First-principles data

formula & space group & observed & functional & result \\
\hline
Cd2SiO4 & Fddd & - & revTPSS & isotropic shear modulus 41.3 GPa; isotropic Young's modulus 111 GPa; isotropic Poisson's ratio 0.347; elastic constant C11 183 GPa; elastic constant C12 66.2 GPa; elastic constant C13 128 GPa \\
rock-salt YSb & - & - & BEEF-vdW & isotropic shear modulus 35.5 GPa; isotropic Young's modulus 88.5 GPa; isotropic Poisson's ratio 0.245; elastic constant C11 142 GPa; elastic constant C12 15.7 GPa; elastic constant C13 15.7 GPa \\
wurtzite ZnO & P63mc & shear modulus 46 GPa (polycrystal, 298 K), Young's modulus 123.5 GPa (ceramic, pore-free), Poisson's ratio 0.357 (zincite), C11 208.8 GPa (wurtzite), C12 117.7 GPa (wurtzite, 298 K), C13 105.1 GPa (single crystal) & PBE0 & isotropic shear modulus 47.0 GPa; isotropic Young's modulus 127 GPa; isotropic Poisson's ratio 0.355; elastic constant C11 214 GPa; elastic constant C12 122 GPa; elastic constant C13 106 GPa \\
YNi2B2C & I4/mmm & C11 284 GPa (single crystal, 300 K, ultrasonic time of flight), C12 145 GPa (single crystal, 300 K, ultrasonic time of flight), C13 125 GPa (300 K, ultrasound) & vdW-DF-cx & isotropic shear modulus 77.6 GPa; isotropic Young's modulus 206 GPa; isotropic Poisson's ratio 0.325; elastic constant C11 296 GPa; elastic constant C12 150 GPa; elastic constant C13 148 GPa \\
wurtzite AlN & P63mc & shear modulus 130.8 GPa, Young's modulus 345 GPa (298 K), Poisson's ratio 0.24 (ceramic, substrate material), C11 410 GPa (wurtzite, 300 K), C12 148.5 GPa (single crystal, ultrasonic pulse-echo), C13 99 GPa (wurtzite, 298 K) & revTPSS & isotropic shear modulus 120 GPa; isotropic Young's modulus 300 GPa; isotropic Poisson's ratio 0.251; elastic constant C11 381 GPa; elastic constant C12 136 GPa; elastic constant C13 105 GPa \\
rock-salt NbC & - & shear modulus 188 GPa (B1, 300 K), Young's modulus 580 GPa, Poisson's ratio 0.21 (fcc), C11 620 GPa (rock salt, single crystal), C12 200 GPa (rock salt, single crystal) & DFT-r2SCAN & isotropic shear modulus 215 GPa; isotropic Young's modulus 524 GPa; isotropic Poisson's ratio 0.221; elastic constant C11 679 GPa; elastic constant C12 130 GPa; elastic constant C13 130 GPa \\
cubic perovskite RbCaF3 & - & shear modulus 27.28 GPa (cubic perovskite, 298 K, Hill average of measured single-crystal elastic constants, ultrasonic pulse), Poisson's ratio 0.27 (perovskite, 298 K, Hill average of measured single-crystal constants, ultrasonic pulse) & rVV10 & isotropic shear modulus 28.8 GPa; isotropic Young's modulus 73.3 GPa; isotropic Poisson's ratio 0.274; elastic constant C11 118 GPa; elastic constant C12 21.8 GPa; elastic constant C13 21.8 GPa \\
bertrandite Be4Si2O7(OH)2 & - & - & vdW-DF3-opt2 & isotropic shear modulus 75.2 GPa; isotropic Young's modulus 167 GPa; isotropic Poisson's ratio 0.110; elastic constant C11 207 GPa; elastic constant C12 7.7 GPa; elastic constant C13 22.8 GPa \\
Fe3Si & Fm-3m & shear modulus 88 GPa (experimental value quoted from Rausch and Kayser), Young's modulus 228 GPa (experimental value quoted from Rausch and Kayser), C11 232 GPa (single crystal, 293 K, ultrasonic), C12 156 GPa (single crystal, 293 K, ultrasonic) & rVV10 & isotropic shear modulus 99.0 GPa; isotropic Young's modulus 255 GPa; isotropic Poisson's ratio 0.290; elastic constant C11 275 GPa; elastic constant C12 167 GPa; elastic constant C13 167 GPa \\
rock-salt CsF & - & shear modulus 9.61 GPa (NaCl structure, polycrystal, 298 K, Voigt-Reuss-Hill average of single-crystal constants, from single-crystal elastic constants), Young's modulus 25.41 GPa (NaCl structure, polycrystal, 298 K, Voigt-Reuss-Hill average of single-crystal constants, from single-crystal elastic constants), Poisson's ratio 0.318 (Voigt-Reuss-Hill average of Haussühl's measured elastic constants), C11 44.06 GPa (NaCl structure), C12 13.8 GPa (NaCl structure) & r2SCANh & isotropic shear modulus 10.8 GPa; isotropic Young's modulus 28.6 GPa; isotropic Poisson's ratio 0.319; elastic constant C11 51.7 GPa; elastic constant C12 13.6 GPa; elastic constant C13 13.6 GPa \\
cubic NaClO3 & - & shear modulus 13.8 GPa (cubic, 298 K, Hill average of single-crystal constants, ultrasonic pulse), Poisson's ratio 0.271 (cubic, 298 K, Hill average of single-crystal constants, ultrasonic pulse), C11 49.2 GPa (cubic, single crystal, 298 K), C12 14.1 GPa (single crystal, 293 K, ultrasonic) & B3LYP & isotropic shear modulus 14.1 GPa; isotropic Young's modulus 35.7 GPa; isotropic Poisson's ratio 0.265; elastic constant C11 47.4 GPa; elastic constant C12 14.3 GPa; elastic constant C13 14.3 GPa \\
chalcopyrite CuAlS2 & I-42d & - & HSE06+D3 & isotropic shear modulus 36.1 GPa; isotropic Young's modulus 95.6 GPa; isotropic Poisson's ratio 0.325; elastic constant C11 119 GPa; elastic constant C12 73.7 GPa; elastic constant C13 77.7 GPa \\
rock-salt NiO & - & shear modulus 90.77 GPa (single crystal, 298 K), Young's modulus 231.9 GPa (single crystal, 298 K), Poisson's ratio 0.28 (single crystal, 298 K), C11 334 GPa (read from graph), C12 125 GPa (298 K, ultrasonic) & BEEF-vdW & isotropic shear modulus 76.6 GPa; isotropic Young's modulus 201 GPa; isotropic Poisson's ratio 0.314; elastic constant C11 318 GPa; elastic constant C12 111 GPa; elastic constant C13 111 GPa \\
skutterudite CeOs4P12 & - & - & vdW-DF2 & isotropic shear modulus 104 GPa; isotropic Young's modulus 246 GPa; isotropic Poisson's ratio 0.185; elastic constant C11 273 GPa; elastic constant C12 59.5 GPa; elastic constant C13 59.5 GPa \\
perovskite KNiF3 & - & shear modulus 45.6 GPa (VRH average of elastic constants of Rousseau et al.), Poisson's ratio 0.273 (cubic perovskite, 298 K, Hill average of measured single-crystal elastic constants, ultrasonic pulse) & revTPSS & isotropic shear modulus 42.7 GPa; isotropic Young's modulus 109 GPa; isotropic Poisson's ratio 0.278; elastic constant C11 159 GPa; elastic constant C12 43.3 GPa; elastic constant C13 43.3 GPa \\
CsCl-type TlBr & Pm-3m & shear modulus 8.79 GPa (CsCl type, single crystal, 300 K, Hill average of single-crystal constants, ultrasonic pulse), Young's modulus 23 GPa, Poisson's ratio 0.33, C11 37.8 GPa (cubic, single crystal, 293 K), C12 14.8 GPa (cubic, single crystal, 298 K) & optB88-vdW & isotropic shear modulus 10.5 GPa; isotropic Young's modulus 27.7 GPa; isotropic Poisson's ratio 0.315; elastic constant C11 41.9 GPa; elastic constant C12 16.5 GPa; elastic constant C13 16.5 GPa \\
Be3Al2Si6O18 & P6/mcc & shear modulus 79.2 GPa (beryl, single crystal, 298 K), Poisson's ratio 0.309 (beryl, single crystal, 298 K, sample of density 2.698 g/cm3, Hill average from single-crystal elastic constants, ultrasonic pulse), C11 297.1 GPa (beryl, single crystal, 298 K, sea green beryl), C12 123.8 GPa (beryl, single crystal, 298 K), C13 114.5 GPa (beryl, single crystal, 298 K) & DFT-r2SCAN & isotropic shear modulus 79.0 GPa; isotropic Young's modulus 208 GPa; isotropic Poisson's ratio 0.314; elastic constant C11 313 GPa; elastic constant C12 132 GPa; elastic constant C13 124 GPa \\
alpha-Fe & - & shear modulus 82 GPa (polycrystal, electrolytic), Young's modulus 211 GPa (ferrite (bcc), 293 K, dynamic technique), Poisson's ratio 0.286 (298 K, approximate), C11 237 GPa (α, single crystal), C12 135 GPa (bcc) & revPBE+D3 & isotropic shear modulus 101 GPa; isotropic Young's modulus 262 GPa; isotropic Poisson's ratio 0.294; elastic constant C11 310 GPa; elastic constant C12 163 GPa; elastic constant C13 163 GPa \\
tetragonal Mo2N & - & Mo2N (fcc, Fm-3m): Young's modulus 401 GPa (film, nanoindentation) & LAK & isotropic shear modulus 88.4 GPa; isotropic Young's modulus 241 GPa; isotropic Poisson's ratio 0.364; elastic constant C11 545 GPa; elastic constant C12 150 GPa; elastic constant C13 216 GPa \\
cubic BaTiO3 & Pm-3m & Young's modulus 120 GPa (cubic, ceramic, above Tc), C11 214 GPa (cubic), C12 140 GPa (cubic); BaTiO3 (tetragonal, P4mm): shear modulus 67 GPa (polycrystal, 293 K), Poisson's ratio 0.332 (polycrystal, 293 K) & DFT-HSE06 & isotropic shear modulus 122 GPa; isotropic Young's modulus 300 GPa; isotropic Poisson's ratio 0.231; elastic constant C11 321 GPa; elastic constant C12 118 GPa; elastic constant C13 118 GPa \\
NbRh3 & Pm-3m & - & PBE0 & isotropic shear modulus 176 GPa; isotropic Young's modulus 439 GPa; isotropic Poisson's ratio 0.247; elastic constant C11 479 GPa; elastic constant C12 195 GPa; elastic constant C13 195 GPa \\
hexagonal La2O3 & P-3m1 & - & revPBE+D3 & isotropic shear modulus 41.4 GPa; isotropic Young's modulus 111 GPa; isotropic Poisson's ratio 0.341; elastic constant C11 203 GPa; elastic constant C12 122 GPa; elastic constant C13 80.6 GPa \\
cubic Co3O4 & - & shear modulus 83.7 GPa (polycrystal, 295 K, resonant ultrasound spectroscopy), Young's modulus 219 GPa (polycrystal, 295 K, resonant ultrasound spectroscopy), Poisson's ratio 0.308 (polycrystal, 295 K, resonant ultrasound spectroscopy) & DFT-PBE & isotropic shear modulus 82.5 GPa; isotropic Young's modulus 218 GPa; isotropic Poisson's ratio 0.323; elastic constant C11 300 GPa; elastic constant C12 159 GPa; elastic constant C13 159 GPa \\
ilmenite-type MgTiO3 & - & - & vdW-DF2 & isotropic shear modulus 81.8 GPa; isotropic Young's modulus 208 GPa; isotropic Poisson's ratio 0.273; elastic constant C11 300 GPa; elastic constant C12 121 GPa; elastic constant C13 74.3 GPa \\
monoclinic Ga2O3 & - & shear modulus 88 GPa (β, single crystal), Young's modulus 228 GPa (β, 298 K, Voigt average of measured single-crystal stiffnesses), Poisson's ratio 0.295 (β, single crystal) & revPBE+D3 & isotropic shear modulus 70.4 GPa; isotropic Young's modulus 184 GPa; isotropic Poisson's ratio 0.308; elastic constant C11 213 GPa; elastic constant C12 110 GPa; elastic constant C13 121 GPa \\
otavite (CdCO3) & R-3c & - & optB86b-vdW & isotropic shear modulus 34.4 GPa; isotropic Young's modulus 92.7 GPa; isotropic Poisson's ratio 0.346; elastic constant C11 184 GPa; elastic constant C12 95.8 GPa; elastic constant C13 76.7 GPa \\
chalcopyrite CdSnAs2 & I-42d & Young's modulus 75.3 GPa & AM05 & isotropic shear modulus 24.9 GPa; isotropic Young's modulus 64.5 GPa; isotropic Poisson's ratio 0.294; elastic constant C11 74.1 GPa; elastic constant C12 41.2 GPa; elastic constant C13 41.5 GPa \\
GdAlO3 perovskite & Pnma & shear modulus 120 GPa (perovskite, isotropic aggregate value) & LAK & isotropic shear modulus 122 GPa; isotropic Young's modulus 305 GPa; isotropic Poisson's ratio 0.246; elastic constant C11 299 GPa; elastic constant C12 123 GPa; elastic constant C13 117 GPa \\
cubic KTaO3 & - & shear modulus 124 GPa, Young's modulus 316 GPa, Poisson's ratio 0.27, C11 434.4 GPa (cubic perovskite, single crystal, Brillouin scattering), C12 102.7 GPa (cubic perovskite, single crystal, Brillouin scattering) & AM05 & isotropic shear modulus 128 GPa; isotropic Young's modulus 317 GPa; isotropic Poisson's ratio 0.236; elastic constant C11 447 GPa; elastic constant C12 76.5 GPa; elastic constant C13 76.5 GPa \\
diopside (CaMgSi2O6) & C2/c & shear modulus 73 GPa (powder, ultrasonic interferometry), Young's modulus 170 GPa (diopside, sintered bioceramic) & DFT-r2SCAN & isotropic shear modulus 74.7 GPa; isotropic Young's modulus 185 GPa; elastic constant C11 218 GPa; elastic constant C12 75.9 GPa; elastic constant C13 60.4 GPa; elastic constant C33 283 GPa \\
rutile MgF2 & P42/mnm & shear modulus 53.9 GPa, Young's modulus 110 GPa, Poisson's ratio 0.269, C11 140.8 GPa (single crystal, 300 K), C12 90.03 GPa (single crystal, 300 K), C13 61.5 GPa (tetragonal, single crystal, 298 K) & PBE+D3 & isotropic shear modulus 50.5 GPa; isotropic Young's modulus 129 GPa; isotropic Poisson's ratio 0.278; elastic constant C11 132 GPa; elastic constant C12 87.5 GPa; elastic constant C13 60.6 GPa \\
BaV2O6·H2O & P2_12_12_1 & - & r2SCAN+rVV10 & isotropic shear modulus 19.2 GPa; isotropic Young's modulus 49.1 GPa; isotropic Poisson's ratio 0.279; elastic constant C11 60.7 GPa; elastic constant C12 31.6 GPa; elastic constant C13 25.7 GPa \\